Computed values

[DFT-PBEsol] Ba₂CuPtGe₆ [No. 38] (remark: without LO-TO splitting): highest-frequency Γ mode without LO–TO splitting = 220 cm⁻¹
[DFT-HSE06] NiS₂ (nickel disulfide) [No. 164], at the lattice parameters of NiSe₂: DOS within ~0.2 eV of E_F = 0.321 states/eV per atom, mean magnitude of the group velocity on the Fermi surface = 3.186 10⁵ m/s
[DFT-r2SCAN] Al₂Se₂Te [No. 109], -3% [100] uniaxial strain: ε(0) = 8
[optPBE-vdW] Zr₄V₃CrGe₄ [No. 12], 15 GPa: V/N = 16 A^3/atom
[DFT (LDA)] Ga₄TeSeS₂ [No. 8], (100)-plane biaxial strain: +2%: V/N = 25 A^3/atom
[vdW-DF-cx] Sc₂PBi [No. 194], 1.5 GPa: DOS within ~0.2 eV of E_F = 0.643 states/eV per atom
[MGGAC] ZrTiSi2 [Pmc21]: DOS within ~0.2 eV of E_F = 0.266 states/eV per atom
[DFT-PBEsol] LaAg₄In [No. 65]: intrinsic resistivity at 300 K = 21 μΩ cm
[HISS] AgCuZnSiTe4 [I-4]: compression modulus = 51 GPa
[DFT-PBEsol] B₄NPAs₂ [No. 115] (remark: doubtful: the gap is so narrow that the bands may be inverted): electron band mass = 0.29 mₑ
[N12] AgPbBi [C2/m] (remark: doubtful: the cells may differ in a second way, such as a distortion that only some of them made, so their differences needn't come from the stated change): DOS within ~0.2 eV of E_F = 0.308 states/eV per atom
[DFT-HSE06] rock salt titanium nitride: V/N = 9 A^3/atom; vs experiment: volume 9.51 Å³/atom (diffraction)